Computed values

r²SCAN+SOC predicts that GeSb2Se2Te2 (space group R-3m) has a formation energy from the elements of 0.01 eV/atom. rev-vdW-DF2 gives chalcopyrite AlCuSe2 a calculated E_g^dir of 1.077 eV. Experimentally, AlCuSe2 (I-42d) has a band gap of 2.67 eV (295 K). r²SCAN+rVV10 predicts that Bi2Ni2LaMg (space group No. 164) (remark: doubtful: it includes the strain energy of another functional's geometry) has a formation energy from the elements of -0.43 eV/atom. r²SCAN+rVV10 gives Co8Pd (space group No. 139) (under biaxial strain of +3% in the (001) plane, other dimensions fixed) a D(E) averaged from about 0.2 eV below to about 0.2 eV above E_F of 0.723 states/eV per atom, a spin polarisation of the electronic states near the Fermi level of -61.61 %, a maximum atom-resolved spin moment of 2.022 μ_B, a strain-induced change in total energy of 24.80 meV per atom and a mean in-plane stress (negative in compression) of 11.03 GPa.